Hf3As2S3 in P-62m, no. 189, neutral Va_S, 24-atom host supercell
functional: DFT (PBE)
average outward displacement of the defect's nearest neighbors: 0.127 angstrom
maximum host-atom displacement: 0.186 angstrom

GaIn2Sb3 in Pm, no. 6, Sn_Sb (site 2 of 6), substitution level 1/12
functional: LAK
remark: doubtful: it includes the strain energy of another functional's geometry
energy of substitution: 0.97 eV

Ba2OS in P3m1, (11-20) surface, 9.2 Å film
functional: HSE06@PBE
electron affinity (EA): 1.57 eV

α-Li3N (10-10), 12.5 Å thick
functional: DFT (PBEsol)
electron affinity (EA): 1.90 eV

PtAl in P4/mmm, (110) surface, 13.7 Å film
functional: DFT (PBEsol)
density of states N(E) averaged over approximately E_F ± 0.2 eV: 0.334 states/eV per atom

FeSi-type OsSi (0 0 1) in P2_13, no. 198, 7.1 Å thick
functional: revPBE
electron work function: 4.69 eV

Pd4S in P-42_1c, no. 114
functional: DFT (PBEsol)
atomic volume: 14.4 A^3/atom

MoCr2B12 in Immm, no. 71
functional: SevenNet-0 (machine-learned potential)
atomic volume: 7.8 A^3/atom

2H-CdI2 in P-3m1, no. 164, free-standing 2D crystal, 1 monolayer
functional: LAK
computed E_gap: 3.03 eV
lab value: CdI2 (P-3m1): band gap = 3.48 eV (an indirect gap, at 77 K, by optical absorption, on a single crystal)

alpha-quartz SiO2 (0001), 9.1 Å thick
functional: r2SCAN+rVV10
computed E_gap: 4.26 eV
lab value: bulk SiO2 (quartz, P3121): band gap = 9.0 eV (approximate)

ordered Ga0.75Al0.25As in P1, no. 1, neutral As_Ga (site 1 of 3), supercell size: 32 atoms, reference: pure elements
functional: PBE+D4
remark: doubtful: it includes the strain energy of another functional's geometry
formation enthalpy: 1.89 eV

corundum-type Ga2O3 (0001), 4.5 Å thick
functional: PW91
electron affinity (EA): 4.00 eV
lab value: Ga2O3 (C2/m): electron affinity = 4 eV (approximate)

CoAl in P63/mmc, (10-10) surface, 4.6 Å film
functional: DFT (PBEsol)
remark: doubtful: the cells may differ in a second way, such as a distortion that only some of them made, so their differences needn't come from the stated change
density of states N(E) averaged over approximately E_F ± 0.4 eV: 0.948 states/eV per atom
spin polarization ratio near the Fermi energy: -18.93 %
maximum site-projected spin moment: 0.506 Bohr magnetons

ordered Mg0.875Zn0.125S0.75Se0.125Te0.125 in Cm, no. 8
functional: DFT (PBE)
m_e*: 0.23 mₑ

MoSSe in Pm, sheet, 2 layers
functional: PBE+D3(BJ)
average nearest-neighbor distance: 2.443 angstrom
thickness d from the bottommost to the topmost atom: 9.528 angstrom
mean interlayer distance: 6.181 angstrom

TaTiO4 (0 1 0) in Cmmm, no. 65, 13.5 Å thick
functional: r2SCAN+rVV10
net magnetic moment μ: 0.12 μB per atom

B2 AuLu in Pm-3m, no. 221
functional: PW91
density of states N(E) averaged over approximately E_F ± 0.4 eV: 0.529 states/eV per atom

TlAuSe2 (1 0 0) in I-4m2, no. 119, 5.5 Å thick
functional: DFT (r2SCAN)
remark: doubtful: the cells may differ in a second way, such as a distortion that only some of them made, so their differences needn't come from the stated change
E_surf: 0.14 J/m^2

WC-type MoN (11-20), 4.3 Å thick
functional: DFT (PBEsol)
E_surf: 2.37 J/m^2

Pt2CdSn in P-6m2, neutral Sn vacancy, 32-atom cell, from the pure elements
functional: SevenNet-l3i5 (machine-learned potential)
formation enthalpy: 2.63 eV

AlScGaInO6 in R3, no. 146
functional: DFT (PBEsol)
hole conductivity effective mass (directional harmonic mean): 1.624 mₑ
enthalpy of mixing ΔH_mix from the R3 end members InGaAl2O6 and InGaSc2O6: -1.020 meV atom⁻¹

Ir2RuWO8 in Cmmm, no. 65, neutral Va_O (next to 2 Ir and 1 Ru), supercell size: 24 atoms, reference: pure elements
functional: DFT (PBE)
formation enthalpy: 3.43 eV

Ni2Pt2Co3Mn in C2/m, no. 12
functional: revPBE
computed E_gap: 0.00 eV

Hf3S2Se2Te2, neutral Va_Hf (next to 1 S, 3 Se and 2 Te) in a sheet, supercell size: 27 atoms, reference: pure elements
functional: DFT (PBEsol)
formation enthalpy: 5.69 eV

W2MoSe3Te3 in Cm, no. 8
functional: r2SCAN+D3(BJ)
remark: doubtful
m_e*: 0.55 mₑ

InMo3Te3 (0001) in P6_3/m, no. 176, 9.2 Å thick
functional: PET-OMAD-S (machine-learned potential)
E_surf: 0.87 J/m^2

HfN in P6_3/mmc, no. 194
functional: PET-OMAD-S (machine-learned potential)
atomic volume: 11.3 A^3/atom
lab value: HfN (Fm-3m): volume = 11.53 Å³/atom (diffraction)

ordered Sn0.5Si0.5O2 (1 0 0) in P-42_1m, no. 113, 4.5 Å thick
functional: DFT (PBE)
computed E_gap: 2.52 eV

ZrNi4As2 in P42/mnm, (001) surface, 3.7 Å film
functional: DFT (PBEsol)
electron work function: 4.63 eV

ZnHgB4C2Si2 in Pm
functional: PET-MAD-S 1.6 (machine-learned potential)
remark: doubtful: the cell and its end members may not have kept one structure
enthalpy of mixing ΔH_mix from the Pmn21 end members HgB2CSi and ZnB2CSi: 2.976 meV atom⁻¹

TiCr2S4 (0 0 1) in C2/m, no. 12, 15.8 Å thick
functional: DFT (PBEsol)
net magnetic moment μ: 0.54 μB per atom

ordered Ta0.5Nb0.5P2 in Cm, no. 8
functional: PET-OMat-S (machine-learned potential)
VRH shear modulus G: 89.27 GPa
Young's modulus E in the Hill approximation: 220.6 GPa
Poisson's ratio (Voigt–Reuss–Hill average): 0.235
polycrystalline longitudinal elastic wave velocity v_l: 6.164 km s⁻¹
transverse wave speed c_T in a polycrystalline solid: 3.626 km s⁻¹
Debye temperature Θ_D from the average sound velocity: 472.7 K